Computed values

Cd₂SnGeP₃As (space group P1, no. 1) by MACE-MPA-0 (machine-learned potential) -> average volume per atom 25.4 Å^3/atom
CN (space group Pnnm), at 4 GPa by HSE06+BSE -> 589 nm refractive index with excitonic contributions included 2.289 [experimental value: CN (Pbca): refractive index = 1.462 (film, at 670 nm, 100 K, two-laser interferometry)]
Y₄Au₃Zn (space group P4/mmm, no. 123) by PET-OMAD-S (machine-learned potential) -> bulk modulus 80 GPa
Na₂LiBi₃ZrS₈ (space group C2/m, no. 12) by HSE -> computed lowest direct bandgap 2.842 eV
PuPt (space group R-3m, no. 166) by GGA-PBEsol (remark: not the ground state) -> energy relative to the Cmcm phase 375.4 meV/atom, ν_VRH 0.324, speed of sound (longitudinal, polycrystalline) 3.015 km/s, polycrystalline shear wave velocity 1.538 km/s, Debye characteristic temperature from elastic data 196.6 K
Cu₂ZnBr₂I₂ (space group P1, no. 1) by PET-MAD-S 1.6 (machine-learned potential) -> lowest q = 0 optical phonon frequency ν_opt (minus sign if imaginary) 51.06 cm⁻¹
Zr₆NO (space group R-3, no. 148) by vdW-DF-cx -> computed energy band gap 0.00 eV
TiNb₄ (space group C2/m, no. 12), uniaxial [100] strain of +1.6% by GGA-PBEsol -> computed energy band gap 0.00 eV